First-principles data

## In<sub>2</sub>GeSiO<sub>7</sub> in Cm
DFT-r2SCAN results
remark: doubtful: it includes the strain energy of another functional's geometry
formation energy: -2.2 eV/atom

## FeCo2Pt in P2/m
DFT-PBEsol results
formation energy: 0.0 eV/atom

## FePt (iron platinum) in Pm-3m
MACE-MPA-0 (machine-learned potential) results
remark: not the ground state
formation energy: -0.1 eV/atom
measured: FePt (P4/mmm): formation enthalpy -45.9 kJ/mol, or -0.238 eV per atom (give or take 0.02)

## Mo<sub>2</sub>Fe<sub>2</sub>N in P4/mmm
DFT-PBEsol results
formation energy: -0.1 eV/atom

## rhombohedral bismuth ferrite
DFT-r2SCAN results
formation energy: -1.5 eV/atom

## Pt<sub>3</sub>Zn<sub>7</sub> in Im-3m
DFT-PBEsol results
formation energy: -0.2 eV/atom

## Ga7As3Sb4 in Cm
DFT-PBEsol results
formation energy: -0.2 eV/atom

## Sn<sub>3</sub>SrNb<sub>2</sub>O<sub>9</sub> in P-3m1
MACE-MPA-0 (machine-learned potential) results
formation energy: -2.1 eV/atom

## YAl<sub>2</sub>N<sub>3</sub> in P3m1
DFT-PBEsol results
formation energy: -1.3 eV/atom

## AgPdAl<sub>2</sub> in Fm-3m
PET-OMAD-S (machine-learned potential) results
formation energy: -0.5 eV/atom

## InAl<sub>4</sub>GaN<sub>6</sub> in P3m1
PET-OMAD-S (machine-learned potential) results
formation energy: -1.0 eV/atom

## Mn<sub>2</sub>CoAgSb<sub>2</sub> in R3m
DFT-PBEsol results
remark: doubtful: it includes the strain energy of another functional's geometry
formation energy: 0.1 eV/atom

## BiSb (bismuth antimonide) in P6<sub>3</sub>mc
PBE+D4 results
formation energy: 0.2 eV/atom

## Pb<sub>2</sub>SnHfO<sub>6</sub> in R3m
DFT-r2SCAN results
remark: doubtful: it includes the strain energy of another functional's geometry
formation energy: -2.3 eV/atom

## TiNbMoSi6 in P2
DFT-PBEsol results
formation energy: -0.6 eV/atom

## InB<sub>2</sub>N<sub>3</sub> in C2/m
r²SCAN+rVV10 results
remark: doubtful: the cells may differ in a second way, such as a distortion that only some of them made, so their differences needn't come from the stated change
formation energy: -0.6 eV/atom

## CaFe<sub>2</sub>HfO<sub>6</sub> in R32
DFT-PBEsol results
formation energy: -2.2 eV/atom

## SrHfSi3O9 in P-6c2
SCAN results
remark: doubtful: it includes the strain energy of another functional's geometry
formation energy: -3.4 eV/atom

## Ca2In2O5 in Pmm2
SevenNet-l3i5 (machine-learned potential) results
formation energy: -2.1 eV/atom

## CsCu<sub>4</sub>S<sub>3</sub> in P4/mmm
DFT-PBEsol results
formation energy: -0.5 eV/atom

## Hf<sub>3</sub>SnO<sub>8</sub> in Amm2
DFT-r2SCAN results
formation energy: -3.3 eV/atom

## Ga<sub>3</sub>PAs<sub>2</sub> in P3m1, P3m1 order with 33% unlike pairs
DFT-PBE results
formation energy: -0.3 eV/atom

## Al<sub>3</sub>PAs<sub>2</sub> in I-4m2
LAK results
formation energy: -0.6 eV/atom

## Co<sub>2</sub>Si (dicobalt silicide) in P-62m
DFT-PBEsol results
formation energy: -0.4 eV/atom
measured: Co2Si (Pnma): formation enthalpy -115 kJ/mol (298 K)

## In4GaSb3P2 in Imm2
PBE+D3(BJ) results
remark: doubtful: it includes the strain energy of another functional's geometry
formation energy: -0.1 eV/atom

## DyEu<sub>4</sub>Tl<sub>2</sub>In in I4/mcm
PBE+U results
formation energy: -0.3 eV/atom

## Ba2BiTaO6 in P4/mmm
MS2 results
remark: doubtful: it includes the strain energy of another functional's geometry
formation energy: -2.5 eV/atom

## stishovite (silica) in P4<sub>2</sub>/mnm
DFT-PBE results
formation energy: -2.6 eV/atom
measured: formation enthalpy -874.4 kJ/mol (stishovite, 298 K)

## hexagonal GeSb2Te4 in R-3m
PET-OMAD-S (machine-learned potential) results
remark: doubtful: it includes the strain energy of another functional's geometry
formation energy: 0.0 eV/atom
measured: formation enthalpy -79.14 kJ/mol, or -0.1172 eV/atom (layered tetradymite-like, 298 K, silver-saturated, extrapolated from 455-505 K, EMF of galvanic cells)

## Ag<sub>4</sub>Cr<sub>3</sub>FeO<sub>8</sub> in R-3m
PBE+U results
formation energy: -1.4 eV/atom

## SiGe<sub>5</sub>Sb<sub>8</sub> in Pm
DFT-r2SCAN results
formation energy: 0.3 eV/atom

## ReMoO<sub>6</sub> in P4mm
DFT-r2SCAN results
formation energy: -1.9 eV/atom